DFT results

Task: estimate the r2SCAN+D3 result for inverse spinel MgFe2O4 (Imma) (remark: D3 may have made this false; without LO-TO splitting).
Answer: maximum zone-center phonon frequency (no LO-TO splitting) 687 cm-1

Task: estimate the MS2 result for Nb2AlC MAX phase (remark: without LO-TO splitting).
Answer: maximum zone-center phonon frequency (no LO-TO splitting) 651 cm-1

Q: What does AM05 give for rock-salt PbSe (remark: without LO-TO splitting)?
A: The maximum zone-center phonon frequency (no LO-TO splitting) is 43 cm-1.
As measured, PbSe (Fm-3m) has a zone-centre TO phonon of 44 cm⁻¹ (NaCl type, 77 K).

Task: estimate the SCAN result for rock-salt LaS (Fm-3m) (remark: without LO-TO splitting).
Answer: maximum zone-center phonon frequency (no LO-TO splitting) 257 cm-1

Task: estimate the BEEF-vdW result for C (Fd-3m) (remark: without LO-TO splitting).
Answer: maximum zone-center phonon frequency (no LO-TO splitting) 1299 cm-1
In experiments on it, the highest zone-centre phonon is 1332 cm⁻¹ (diamond, single crystal, T2g, Raman).

Task: estimate the PBEsol, harmonic, on the crystal relaxed again in that result for WTe2 (Pmn2_1) (remark: without LO-TO splitting).
Answer: maximum zone-center phonon frequency (no LO-TO splitting) 237 cm-1

Q: What does RPBE give for tausonite (SrTiO3) (remark: without LO-TO splitting)?
A: The maximum zone-center phonon frequency (no LO-TO splitting) is 490 cm-1.
When it is measured, the highest zone-centre phonon is 546 cm⁻¹ (cubic perovskite, earlier experimental reports).

Task: estimate the DFT (PBEsol) result for orthorhombic YFeO3 (Pnma) (remark: without LO-TO splitting).
Answer: maximum zone-center phonon frequency (no LO-TO splitting) 557 cm-1

Q: What does vdW-DF-cx give for layered LiCoO2 (remark: without LO-TO splitting)?
A: The maximum zone-center phonon frequency (no LO-TO splitting) is 583 cm-1.
Measurements on LiCoO2 (R-3m) find a highest zone-centre phonon of 595 cm⁻¹ (rhombohedral layered, Raman spectroscopy).

Task: estimate the vdW-DF2 result for zinc-blende HgTe (remark: without LO-TO splitting).
Answer: maximum zone-center phonon frequency (no LO-TO splitting) 82 cm-1
Experiment gives HgTe (zinc blende, F-43m) a highest zone-centre phonon of 116 cm⁻¹ (film, 1.5 K, resonant Raman scattering).

Q: What does optB86b-vdW give for rock-salt NaI (remark: without LO-TO splitting)?
A: The maximum zone-center phonon frequency (no LO-TO splitting) is 121 cm-1.
In experiments on NaI (Fm-3m), the highest zone-centre phonon is 115 cm⁻¹ (film, far-infrared transmission).

Task: estimate the B3LYP result for layered perovskite Sr2TiO4 (remark: without LO-TO splitting).
Answer: maximum zone-center phonon frequency (no LO-TO splitting) 559 cm-1
In the lab, it shows a highest zone-centre phonon of 578 cm⁻¹ (powder, Raman).

Task: estimate the AM05 result for scheelite-type CaMoO4 (I4_1/a) (remark: without LO-TO splitting).
Answer: maximum zone-center phonon frequency (no LO-TO splitting) 879 cm-1
Experiment gives CaMoO4 (I41/a) a highest zone-centre phonon of 879 cm⁻¹ (spontaneous Raman).

Q: What does r2SCAN+D3 give for 1T-ZrS2 (remark: without LO-TO splitting)?
A: The maximum zone-center phonon frequency (no LO-TO splitting) is 329 cm-1.
As measured, it has a highest zone-centre phonon of 334 cm⁻¹ (1T trigonal, 300 K, micro-Raman spectroscopy).

Task: estimate the r2SCAN+rVV10 result for rock-salt SnTe (Fm-3m) (remark: negative for an imaginary frequency, so the structure is unstable in this method; without LO-TO splitting).
Answer: maximum zone-center phonon frequency (no LO-TO splitting) -32 cm-1
When it is measured, the zone-centre TO phonon is 3.2 meV (rock salt, 4 K).

Q: What does AM05 give for rock-salt NbC (Fm-3m) (remark: without LO-TO splitting)?
A: The maximum zone-center phonon frequency (no LO-TO splitting) is 545 cm-1.
Experiment gives it a zone-centre TO phonon of 17 THz, or 567 cm⁻¹ (zone-centre optical mode, TO and LO not distinguished).